DFT results

Crystal, Space group, System, Theory, Remark, Result, lab value
Al4 As1 Ga3 P6, R3m, "Ge_Ga (next to 4 P), 1 out of 9", DFT (LDA), doubtful, total magnetic moment per cell 0.002 Bohr magnetons; maximum spin magnetic moment on a single atom 0.000 Bohr magnetons, -
CuSn4 intermetallic, P4/nbm, "(101) face, 6.4 Å thick", hybrid DFT (HSE06), -, vacuum work function 4.19 eV, -
N2 Si1 (001), Pa-3, 11.1 Å thick, rSCAN, -, valence band maximum below the vacuum level 6.15 eV, -
H1 O1 Se1 Y1 (110), P21/m, 12.5 Å thick, DFT (PBEsol), -, valence band maximum below the vacuum level 3.76 eV, -
Ni5Co2Cu4 intermetallic, Cm, -, DFT (PBEsol), -, total magnetic moment per atom 0.53 Bohr magnetons per atom, -
TaRu2In intermetallic, P4/mmm, "(110) face, 4.5 Å thick", DFT (PBEsol), -, vacuum work function 4.62 eV, -
HfTi2GeO8, Immm, "P substituting for O (next to 1 Hf and 2 Ti), 1 in 32", hybrid DFT (HSE06), -, ΔE_sub 7.23 eV, -
TiS3, P21/m, -, DD-r²SCANH, -, calculated largest energy gap near the Fermi level 1.086 eV; calculated energy separation between the highest filled and lowest empty states 1.086 eV, band gap = 1.3 eV
calcium iodide CaI2, R-3m, "neutral Ca_i, 36-site supercell", optB88-vdW, doubtful, total magnetic moment per cell 0.319 Bohr magnetons; maximum spin magnetic moment on a single atom 0.039 Bohr magnetons, -
Ge2 Sb1 Sr5, Fmmm, "neutral Ge_Sb, 32-atom supercell, elemental reference states", r²SCAN+SOC, doubtful: it includes the strain energy of another functional's geometry, formation energy 1.46 eV, -
barium manganese platinum oxide BaMnPtO6, P312, "(11-20) face, 5.1 Å thick", DFT (r2SCAN), -, maximum spin magnetic moment on a single atom 1.588 Bohr magnetons, -
AgCrTe2, R-3m, "(10-10) surface, 5.7 Å film", WC, -, N(E) within ~0.2 eV of E_F 0.479 states/eV per atom; spin polarisation near the Fermi level 46.25 %; maximum spin magnetic moment on a single atom 3.981 Bohr magnetons, -
hafnium zirconium nitride HfZr5N3, Cmmm, -, r²SCAN+SOC, -, N(E) within ~0.4 eV of E_F 0.446 states/eV per atom, -
platinum nickel oxide PtNiO2, R-3m, "(11-20) face, 8.5 Å thick", DFT (PBEsol), not the ground state, N(E) within ~0.2 eV of E_F 0.631 states/eV per atom; spin polarisation near the Fermi level 36.51 %; maximum spin magnetic moment on a single atom 0.957 Bohr magnetons, -
hafnium zirconium phosphide HfZr5P6, C2/m, "Ta_Zr (site 3 of 3), 1 out of 15", DFT (r2SCAN), -, "cell length a 6.443 Å; b-axis length 11.16 Å; cell parameter along the c axis 6.473 Å; doped-site bond distance d_avg, averaged over the 6 nearest neighbours 2.584 Å; ΔV_atom/V_atom -0.810 %", -
hafnium titanium vanadium nitride HfTiV2N4, R3m, -, r²SCAN+SOC, -, N(E) within ~0.2 eV of E_F 0.566 states/eV per atom, -
Br2 Cl4 Rb2 Zr1, C2/m, "In_Zr, 1 out of 4", MS-B86bl, doubtful, total magnetic moment per cell 0.998 Bohr magnetons, -
Hf2RuZn, P4/mmm, "(110) surface, 6.8 Å film", hybrid DFT (HSE06), doubtful, N(E) within ~0.2 eV of E_F 0.544 states/eV per atom, -
I1 Sb1 Se1, Pnma, -, r²SCAN+D3(BJ), -, calculated largest energy gap near the Fermi level 1.651 eV; calculated energy separation between the highest filled and lowest empty states 1.651 eV, "band gap = 1.7 eV (single crystal, indirect)"
As1 Ir1 Te1, P21/c, -, SCAN+rVV10, -, calculated smallest direct gap 0.728 eV, -
rubidium thallium indium chloride RbTlIn2Cl4, P2/m, -, DFT (r2SCAN), doubtful, effective mass of electrons 0.42 m_e, -
Ru3Ir2Co intermetallic, P-3m1, -, WC, -, N(E) within ~0.4 eV of E_F 1.086 states/eV per atom; spin polarisation near the Fermi level -5.21 %; maximum spin magnetic moment on a single atom 1.241 Bohr magnetons, -
cadmium sulfide CdS, R3m, "(11-20) face, 6.2 Å thick", N12-SX, -, valence band maximum below the vacuum level 6.48 eV, CdS (P63mc): ionisation energy = 7.26 eV (photoemission)
KPrS2, R-3m, -, LDA+U, -, total magnetic moment per atom 0.00 Bohr magnetons per atom, -